DFT results

crystal & symmetry & functional & volume per atom [Å³/atom] & observed \\
\hline
KGaGeTe$_{4}$ & I-4 & DFT-r2SCAN & 37.9 & - \\
NbRh & P4/mmm & r2SCAN+rVV10 & 15.5 & volume = 15.38 Å³/atom (diffraction) \\
ThZnAsN & P63mc & HSE06+D3 & 18.4 & - \\
Pb$_{3}$BiO$_{4}$I & Cmcm & HSE06+D3 & 20.4 & - \\
Li$_{2}$MgTi$_{2}$N$_{4}$ & R-3m & DFT-r2SCAN & 9.2 & - \\
BeGa$_{2}$Br$_{4}$ & P2$_{1}$2$_{1}$2$_{1}$ & r2SCAN+rVV10 & 27.0 & - \\
Ti3As2S6 & R-3m & r2SCAN+rVV10 & 19.9 & - \\
LiZnGa$_{9}$TeO$_{18}$ & P3 & DFT-r2SCAN & 9.8 & - \\
KCu$_{2}$Se$_{2}$ & I4/mmm & DFT-PBE & 22.1 & KCu2Se2 (Fmmm): volume = 21.91 Å³/atom (diffraction) \\
ThRhC$_{2}$ & Amm2 & DFT-r2SCAN & 14.5 & - \\
Ba$_{2}$PtH$_{6}$ & I4/mmm & DFT-r2SCAN & 14.9 & - \\
ThPtAuGe$_{2}$ & I4mm & r2SCAN+rVV10 & 19.9 & - \\